Calculations on NaCuO (I4/mmm) (at 300 K) with r2SCAN yield a lattice thermal conductivity κ<sub>L</sub> of an individual 100 nm crystallite along the a axis of 3.8 W m-1 K-1, a phonon thermal conductivity in the b direction inside one 100 nm grain of 3.8 W m-1 K-1 and an intragranular κ<sub>lat</sub> along the c axis (grain size 100 nm) of 3.6 W m-1 K-1.

Calculations on electrons in Ba5Sb4 (Cmce) with HSE06 + SOC yield a highest power factor normalised by the relaxation time at 300 K of 23 ×10¹⁰ W/(m K² s), a highest power factor normalised by the relaxation time at 600 K of 33 ×10¹⁰ W/(m K² s) and a highest power factor normalised by the relaxation time at 900 K of 36 ×10¹⁰ W/(m K² s).

Calculations on rhombohedral ordered Sr<sub>0.5</sub>Ca<sub>0.5</sub>Se (R-3m) with r2SCAN+rVV10 yield a phonon free energy F<sub>ph</sub>(50 K) of 25 meV/atom, a phonon free energy F<sub>ph</sub>(100 K) of 20 meV/atom, a phonon free energy F<sub>ph</sub>(200 K) of -2 meV/atom, a phonon free energy F<sub>ph</sub>(298 K) of -35 meV/atom, a phonon free energy F<sub>ph</sub>(600 K) of -181 meV/atom and a phonon free energy F<sub>ph</sub>(1000 K) of -435 meV/atom.

Calculations on trigonal GaGeAsS (P3m1) (at 600 kelvin) with r2SCAN+rVV10 yield a 50% quantile of the κ<sub>L</sub>-weighted phonon frequency distribution for a 100 nm grain size of 76 1/cm and a 90% quantile of the κ<sub>L</sub>-weighted phonon frequency distribution for a 100 nm grain size of 129 1/cm.

With r2SCAN, we obtain for monoclinic HgBeS<sub>2</sub> (Cm) a clamped-ion dielectric permittivity ε(∞) of 6.72, an ε<sub>ionic</sub> of 7.72, an index of refraction (n) of 2.59, a refractive index anisotropy (Δn) of 0.175, a R (below E<sub>g</sub>) of 0.196 and an α<sub>el</sub> of 12.1 Å³ per formula unit.

With r2SCAN, we obtain for DyNiP (P63/mmc) a phonon free energy F<sub>ph</sub>(50 K) of 36 meV/atom, a phonon free energy F<sub>ph</sub>(100 K) of 32 meV/atom, a phonon free energy F<sub>ph</sub>(200 K) of 15 meV/atom, a phonon free energy F<sub>ph</sub>(298 K) of -12 meV/atom, a phonon free energy F<sub>ph</sub>(600 K) of -139 meV/atom and a phonon free energy F<sub>ph</sub>(1000 K) of -365 meV/atom.

With r2SCAN+U, we obtain for rhombohedral La<sub>2</sub>FeAlO<sub>6</sub> (R-3) (at 600 kelvin) a phonon frequency at which cumulative κ<sub>lat</sub> reaches 50% of the total of 114 1/cm and a phonon frequency at which cumulative κ<sub>lat</sub> reaches 90% of the total of 467 1/cm.

With r2SCAN, we obtain for orthorhombic LiInS<sub>2</sub> (Pna2<sub>1</sub>) (remark: signs depend on the cell's orientation) an electronic term of the EO tensor element r<sub>33</sub> of -2.00 pm/V, an electronic term of the EO tensor element r<sub>23</sub> of 0.89 pm/V, an electronic term of the EO tensor element r<sub>51</sub> of 0.91 pm/V, an electronic term of the EO tensor element r<sub>13</sub> of 0.92 pm/V and an electronic term of the EO tensor element r<sub>42</sub> of 0.85 pm/V.

With r2SCAN+rVV10, we obtain for tetragonal LaAgSb<sub>2</sub> (P4/nmm) an average phonon frequency of the La atoms of 108 1/cm, an average phonon frequency of the Ag atoms of 87 1/cm and an average phonon frequency of the Sb atoms of 106 1/cm.

With r2SCAN + SOC, we obtain for holes in NaB3H8 (Pmn21) a 900 K Seebeck coefficient when doped to 1e+18 carriers per cubic centimeter of 810 μV K⁻¹, a 900 K Seebeck coefficient when doped to 1e+19 carriers per cubic centimeter of 612 μV K⁻¹, a 900 K Seebeck coefficient when doped to 1e+20 carriers per cubic centimeter of 414 μV K⁻¹ and a 900 K Seebeck coefficient when doped to 1e+21 carriers per cubic centimeter of 218 μV K⁻¹.

With HSE06 + SOC, we obtain for electrons in tetragonal Ag<sub>2</sub>BeSnSe<sub>4</sub> (I-42m) a 900 K Seebeck coefficient when doped to 1e+18 carriers per cubic centimeter of -356 μV K⁻¹, a 900 K Seebeck coefficient when doped to 1e+19 carriers per cubic centimeter of -258 μV K⁻¹ and a 900 K Seebeck coefficient when doped to 1e+20 carriers per cubic centimeter of -151 μV K⁻¹.

In experiments on CdS (P63mc), the electronic permittivity is 5.25 (average over crystal directions). With r2SCAN, we obtain for NaCl-type CdS a dE_g/dT at 300 K of 0.40 meV/K, a zero-point motion correction to the bandgap of -30 meV, a band-gap renormalisation ΔE<sub>g</sub> at T = 300 K of 77 meV, a change in band gap from 0 to 300 K of 107 meV and an average electronic dielectric constant of 7.80.